revPBE+D3(BJ) predicts that a freestanding sheet of InSe has an E_vac − E_CBM of 3.53 eV.
MACE-MPA-0 (machine-learned potential) predicts that Co4HfZrSi4 (space group Cmmm) (uniaxially strained by +3% along [010]) has a volume per atom of 13.7 A^3/atom.
WC predicts that Ni2MnTl (space group Fm-3m) has a density of states within about 0.2 eV of the Fermi energy of 0.678 states/eV per atom, a Fermi-surface average of v_F of 4.627 10⁵ m/s, a spin polarisation in the vicinity of the Fermi level of -33.75 % and a largest local magnetic moment (spin contribution) of 3.561 Bohr magnetons.
PBE predicts that HfMoCN (space group P3m1) (+2.25% [11-20]/[0001] shear strain) has a density of states within about 0.2 eV of the Fermi energy of 0.371 states/eV per atom, a Fermi-surface average of v_F of 3.827 10⁵ m/s, an E_strained − E_unstrained of 2.055 meV atom⁻¹ and a shear stress τ of 2.683 GPa.
PBE predicts that cubic SrTiO3 (remark: doubtful: it includes the strain energy of another functional's geometry) has a formation enthalpy of -3.14 eV/atom. When it is measured, the formation enthalpy is -1671 kJ/mol (298 K, Kubaschewski's thermochemical tables).
PBEsol predicts that CrWVO6 (space group P-421m) (under biaxial strain of +2.4% in the (001) plane, other dimensions fixed) has a net magnetization of 0.55 μB per atom.
WC gives NaLiNb2O6 (space group R3) a formation enthalpy of -2.66 eV/atom.
PBE predicts that Ti2CO2 (space group I-4m2) (8 GPa) has an a of 3.261 Å, a cell length c of 11.11 Å, a ρ of 3.926 g/cm3, a mean distance to the closest neighbouring atom of 1.874 Å, a shortest O–neighbor distance in the first coordination shell of 1.836 Å and a longest center-to-vertex distance in the O coordination polyhedron of 1.836 Å.
PET-OMAD-S (machine-learned potential) gives TiSiC2 (space group P63mc) a formation enthalpy of -0.09 eV/atom.
PBEsol gives α-Si3N4 ((0001) plane strained biaxially by -1.5%) a calculated direct gap E_g,dir of 5.011 eV. In experiments on unstrained Si3N4 (P31c), the optical gap is 5.6 eV (powder, diffuse reflectance edge).
PBE predicts that Ti4Mo2CN (space group P-3m1) (4 GPa) has an a of 2.918 Å, a cell length c of 14.21 Å, a ρ of 6.490 g/cm3, a mean distance to the closest neighbouring atom of 2.276 Å, a shortest N–neighbor distance in the first coordination shell of 2.070 Å and a longest center-to-vertex distance in the N coordination polyhedron of 2.070 Å.
LDA gives AgInS2 (space group I-42d) (on the lattice of AgInSe2) a lowest zone-center optical phonon frequency (negative if imaginary) of 45.72 cm⁻¹.
GFN1-xTB (tight binding) predicts that wurtzite InAs (space group P63mc) has a volume per atom of 28.1 A^3/atom. In the lab, InAs (F-43m) shows a volume of 27.79 Å³/atom (diffraction).
PBE gives MnRuAs (space group P-62m) ((0001) plane strained biaxially by -2%) an a of 6.391 Å, a cell length c of 3.695 Å, a ρ of 8.803 g/cm3, a mean distance to the closest neighbouring atom of 2.487 Å, a shortest Ru–neighbor distance in the first coordination shell of 2.413 Å and a longest center-to-vertex distance in the Ru coordination polyhedron of 2.471 Å. Experimentally, unstrained MnRuAs (P-62m) has a = 6.516, c = 3.614 Å (diffraction).
r²SCAN predicts that ZrFe6Ge6 (space group P6/mmm) (-1.2% biaxial strain in the (11-20) plane) has a density of states within about 0.4 eV of the Fermi energy of 0.480 states/eV per atom, a spin polarisation in the vicinity of the Fermi level of -18.39 %, a largest local magnetic moment (spin contribution) of 2.473 Bohr magnetons, an E_strained − E_unstrained of 4.008 meV atom⁻¹ and an average in-plane normal stress (+ tensile, − compressive) of -3.950 GPa. Experimentally, unstrained ZrFe6Ge6 (P6/mmm) has an ordered moment of 1.96 μB (for Fe, 2 K, powder neutron diffraction).
r²SCAN gives B2NAs (space group Imm2) (remark: doubtful: it includes the strain energy of another functional's geometry) a formation enthalpy of 0.32 eV/atom.
PBE+U predicts that EuMn6Sn6 (space group P6/mmm) has an a of 5.503 Å and a cell length c of 9.049 Å.
PBE predicts that SnGeSi2O8 (space group C2) ((010) plane strained biaxially by -2%) has an E_strained − E_unstrained of 2.146 meV atom⁻¹ and an average in-plane normal stress (+ tensile, − compressive) of -0.787 GPa.
PBE gives a freestanding sheet of TaWO4 an E_vac − E_F of 7.11 eV.
PBEsol predicts that B1 CaO has an electron effective mass of 0.56 m_0. In the lab, CaO (phase not stated) shows an electron mass of 0.68 m_e (700 to 800 K, polaron, Hall mobility).
PET-OMAD-S (machine-learned potential) predicts that In4SbP3 (space group P-43m) has a volume per atom of 27.5 A^3/atom.
PBE predicts that TaWMo2 (space group P2/m) (-1% biaxial strain in the (001) plane) has a longest center-to-vertex distance in the W coordination polyhedron of 2.803 Å and a strain component in the direction normal to (001) of 0.983 %.
PBE+D3(BJ) predicts that BiSbSe2Te (space group R3m) has an electron effective mass of 0.18 m_0.
PET-OMAD-S (machine-learned potential) gives MgGaAlO4 (space group Imma) (-1.5% biaxial strain in the (001) plane) a volume per atom of 9.9 A^3/atom.